Formula & Space group & System & Method & Remark & Result & lab value \\
\hline
rhombohedral NbTaLi2O6(11-20) slab & R-3 & 7.7 Å thin film & r²SCAN+D3(BJ)-ATM & - & E_vac − E_VBM 7.21 eV & - \\
tetragonal AlInN2(110) slab & I-42d & 8.2 Å thin film & DFT-LDA & - & E_vac − E_VBM 5.51 eV & - \\
La2Si3N4O3 & P-421m & (100) surface, 3.9 Å film & HSE03 & - & theoretical E_gap 3.46 eV & - \\
trigonal Pb2SSe(11-20) slab & P3m1 & 4.2 Å thin film & DFT (PBEsol) & - & E_vac − E_VBM 4.80 eV & - \\
SiGe3O8 & P3 & - & DFT (PBE) & - & cell volume per atom 17.6 Å3/atom & - \\
orthorhombic SnGeO4(100) slab & Cmmm & 12.9 Å thin film & SCAN & doubtful: it includes the strain energy of another functional's geometry & surface formation energy 1.37 J/m² & - \\
tetragonal Y2O3(001) slab & P-421c & 8.8 Å thin film & DFT (PBEsol) & - & mean nearest-neighbour (NN) spacing 2.086 Å; extent of the slab's atomic coordinates along the surface normal 7.604 Å; minimum nearest-neighbour distance 2.009 Å & - \\
orthorhombic ZnGeN2(100) slab & Pna21 & 8.3 Å thin film & DFT (PBE) & - & surface formation energy 1.50 J/m² & - \\
monoclinic Zn2Li4SiGeO8 & Pm & - & SevenNet-0 (machine-learned potential) & - & E_f -2.11 eV/atom & - \\
rhombohedral Al2PAs(11-20) slab & R3m & 9.9 Å thin film & DFT (r2SCAN) & - & E_vac − E_VBM 5.77 eV & - \\
orthorhombic NaGeNO(100) slab & Pca21 & 8.4 Å thin film & DFT (PBEsol) & - & E_vac − E_CBM 3.28 eV & - \\
MgZn2S2Se & I-4m2 & - & PET-OMat-S (machine-learned potential) & - & elastic stiffness constant C44 34.82 GPa & - \\
rhombohedral AlBi2ScO6 & R3 & neutral vacant O site (next to 1 Al), vs. pure elements, 30 atoms/cell & RPBE & doubtful: it includes the strain energy of another functional's geometry & formation energy E_f 4.16 eV & - \\
orthorhombic Ta2CN(100) slab & Imm2 & 4.5 Å thin film & r²SCAN+SOC & - & average DOS within approximately ±0.2 eV of the Fermi level 0.679 states/eV per atom & - \\
rutile GeO2(100) slab & - & 4.4 Å thin film & DFT (PBE) & doubtful: it includes the strain energy of another functional's geometry & surface formation energy 0.76 J/m² & - \\
cristobalite-like GeSe2(110) slab & I-42d & 8.2 Å thin film & DFT (r2SCAN) & - & E_vac − E_VBM 6.31 eV & - \\
orthorhombic TiZrSi2(010) slab & Pmn21 & 13.4 Å thin film & PBE+rVV10L & doubtful: it includes the strain energy of another functional's geometry & surface formation energy 2.72 J/m² & - \\
orthorhombic Ba2Si3Ge & Imm2 & - & DFT (PBEsol) & - & average DOS within approximately ±0.2 eV of the Fermi level 0.316 states/eV per atom & - \\
cubic MnHf2 & Fd-3m & Mg dopant on a Mn site, 1 out of 8 & DFT (PBE) & - & average DOS within approximately ±0.4 eV of the Fermi level 0.960 states/eV per atom & - \\
rhombohedral AgNa3O2 & R-3c & - & DFT (PBE) & - & cell volume per atom 16.6 Å3/atom & AgNa3O2 (Ibam): volume = 14.74 Å³/atom (diffraction) \\
tetragonal MoWTa(110) slab & I4mm & 6.7 Å thin film & DFT (PBE) & - & work function 4.32 eV & - \\
monoclinic NiFe4 & C2/m & - & DFT (PBE) & - & average DOS within approximately ±0.2 eV of the Fermi level 1.053 states/eV per atom; spin polarisation of the electronic states near the Fermi level -24.12 %; largest local magnetic moment (spin contribution) 2.450 μB & - \\
Ta2O5 & Cmmm & (100) surface, 7.7 Å film & DFT (PBE) & - & mean nearest-neighbour (NN) spacing 1.904 Å; extent of the slab's atomic coordinates along the surface normal 6.351 Å; minimum nearest-neighbour distance 1.852 Å & - \\
BaSrTiSnO6 & Pmmm & - & hybrid DFT (HSE06) & doubtful: it includes the strain energy of another functional's geometry & mixing energy relative to Ba2TiSnO6 and Sr2TiSnO6 in the P4/mmm structure 2.224 meV atom⁻¹ & - \\